PET-OMAD-S (machine-learned potential) run on Sn5Si3 (P3m1, trigonal) finished: volume per atom = 28.6 Å^3/atom
RPBE run on nickel monoboride (P6_3/mmc, hexagonal), +2% isotropic strain within the (0001) plane finished: volume per atom = 8.9 Å^3/atom; vs observed: unstrained NiB (Cmcm): volume 8.02 Å³/atom (diffraction)
GGA-PBEsol run on HfLi8O6 (R-3, rhombohedral), under 2.5 GPa pressure finished: volume per atom = 8.5 Å^3/atom
r²SCAN run on Sc3YLa2O9 (P4/mmm, tetragonal) finished: volume per atom = 13.1 Å^3/atom
MACE-MPA-0 (machine-learned potential) run on GeSnO3 (Amm2, orthorhombic) finished: volume per atom = 13.9 Å^3/atom
PET-OMat-S (machine-learned potential) run on rutile vanadium(IV) oxide (P4_2/mnm, tetragonal) (remark: doubtful: it relaxed to a cell whose proportions differ from the given one's by over 8%) finished: volume per atom = 10.3 Å^3/atom; vs observed: volume 9.77 Å³/atom (diffraction)
PET-OMat-S (machine-learned potential) run on Pt3Nb4P8 (P-4m2, tetragonal) finished: volume per atom = 15.7 Å^3/atom
GGA-PBEsol run on CoZn (P-6m2), +0.75% biaxial strain in the (0001) plane finished: volume per atom = 11.7 Å^3/atom
PET-OMAD-S (machine-learned potential) run on Zn2SSe (P3m1, trigonal) finished: volume per atom = 20.8 Å^3/atom
GGA-PBEsol run on delta-Pd2Al3 (P-3m1) finished: volume per atom = 15.8 Å^3/atom
Buckingham (force field) run on bronze-phase titanium(IV) oxide, +2.4% isotropic strain within the (010) plane finished: volume per atom = 12.3 Å^3/atom; vs observed: unstrained TiO2 (P42/mnm): volume 10.39 Å³/atom (300 K, diffraction)
GGA-PBEsol run on In2AlAs2Sb (P3m1), at 2 GPa finished: volume per atom = 27.4 Å^3/atom